Simulation summary

Calculations on Ba2FeTaO6 (space group Fm-3m) with rev-vdW-DF2 (remark: not the ground state; doubtful: the gap is so narrow that the bands may be crossed or inverted) yield a calculated band gap of 0.08 eV.
Calculations on silicon phosphide (space group R3̄m) with evGW0@PBEsol yield a calculated band gap of 1.07 eV. Experimentally, SiP (Cmc21) has a band gap of 1.71 eV.